Tl2MnPdF6 [P4/mmm]
functional: r²SCAN+U fit to orders
mean-field T_N from exchange constants fitted to magnetic orderings: 1054 K

ZrNI [P21/c, No. 14]
functional: r²SCAN+rVV10
calculated direct band gap: 1.95 eV

orthorhombic BaSi2 [Pnma, No. 62]
functional: diffusion Monte Carlo on cohesion (with LDA's fixed nodes, against r²SCAN+rVV10)
cohesive energy correction ΔE_coh from diffusion quantum Monte Carlo: -0.31 eV per atom

BiSrBaSbO6 [F-43m, No. 216]
functional: r2SCAN
D_calc: 6.99 g/cc
signed distance to the hull of all other phases (positive above): 61 meV/atom
cohesive energy (E_coh): 4.75 eV per atom

cubic perovskite BaRuO3 [Pm-3m]
functional: r2SCAN
ΔE_f: -2.01 eV per atom

orthorhombic MnPrO3
functional: r²SCAN+U
atomic volume: 12.1 Å3/atom
expt.: volume = 12.01 Å³/atom (diffraction)

PtYGe [Imm2, No. 44]
functional: r2SCAN
atomic volume: 19.4 Å3/atom

MoV3O6 [R3, No. 146]
functional: r²SCAN+U
maximum on-site magnetic moment: 1.61 Bohr magnetons
spontaneous magnetization: 0.00 T
magnetic energy difference ΔE = E_other − E_FM (lowest-energy other order): -64 meV per magnetic atom

LiF [R3m]
functional: r2SCAN
magnetic moment per atom: 0.00 μB/atom

V2CN [R3m, No. 160]
functional: r2SCAN
B_0: 317 GPa

Mn3Mg2Si5P10 [P1, No. 1]
functional: r2SCAN
D_calc: 2.74 g/cc
signed distance to the hull of all other phases (positive above): 32 meV/atom
cohesive energy (E_coh): 3.93 eV per atom

Na2AgTaSe4 [P-42m]
functional: r²SCAN+rVV10
atomic volume: 38.4 Å3/atom

BaSbO5H3 [P1, No. 1]
functional: r²SCAN+rVV10
D_calc: 5.32 g/cc
cohesive energy (E_coh): 4.38 eV per atom

SnHgTl2Te4 [C222, No. 21]
functional: r²SCAN+rVV10
atomic volume: 34.6 Å3/atom
expt.: SnHgTl2Te4 (I-42m): volume = 31.54 Å³/atom (175 K, diffraction)

KHg(CN)3 [Cmcm]
functional: r²SCAN+rVV10
D_calc: 3.61 g/cc
signed distance to the hull of all other phases (positive above): 408 meV/atom
cohesive energy (E_coh): 4.70 eV per atom

NiBaO2 [Cmcm, No. 63]
functional: r²SCAN+rVV10
D_calc: 6.14 g/cc
signed distance to the hull of all other phases (positive above): -68 meV/atom
cohesive energy (E_coh): 5.32 eV per atom

Li2GeC3Br4 [P-3m1, No. 164]
functional: r²SCAN+rVV10
atomic volume: 21.9 Å3/atom

CuScS2 [P1], no spin
functional: r2SCAN
ΔE_f: -1.47 eV per atom

TiLi2S3 [C2/m, No. 12]
functional: r²SCAN+rVV10
D_calc: 2.70 g/cc
signed distance to the hull of all other phases (positive above): -40 meV/atom
cohesive energy (E_coh): 4.46 eV per atom

CdAgAc2 [Fm-3m, No. 225]
functional: anisotropic Eliashberg theory in PBEsol
superconducting transition temperature from anisotropic Eliashberg theory: 2.6 K

In3Mg [R-3m, No. 166]
functional: PBE
atomic volume: 25.6 Å3/atom

PaLiO3 [Immm, No. 71]
functional: r2SCAN
atomic volume: 12.0 Å3/atom

HfCuNaS3 [Cmcm, No. 63]
functional: r²SCAN, on the structure from HSEsol
ion-clamped dielectric constant from the r2SCAN meta-GGA: 7.21

POF2 [P21, No. 4]
functional: r²SCAN+D4
ΔE_f: -2.41 eV per atom

WCrF6 [R3, No. 146]
functional: r2SCAN
μ0H_K from r2SCAN: 95.1 T
magnetic hardness parameter κ (r2SCAN): 8.75
magnetic energy product limit calculated with r²SCAN: 77 kJ/m³
magnetization μ_0M (r2SCAN): 0.62 T

CsInBr4 [I41/a]
functional: PBE
calculated direct band gap: 2.91 eV

U2RhC2 [I4/mmm]
functional: PBE
ΔE_f: -0.31 eV per atom

beta′-MoO3 [P21/c]
functional: r²SCAN+U
B_0: 35 GPa

CrFeF6 [P42nm, No. 102]
functional: r²SCAN+rVV10
ΔE_f: -2.85 eV per atom

RbCsCN2 [P-3m1, No. 164]
functional: r2SCAN
ΔE_f: -0.49 eV per atom

MgSe [P42/mnm]
functional: HSE06
calculated VBM–CBM gap: 3.66 eV
expt.: MgSe (zincblende, F-43m): band gap = 4.0 eV

Ag2SrO4 [I41/a, No. 88]
functional: PBEsol
D_calc: 6.44 g/cc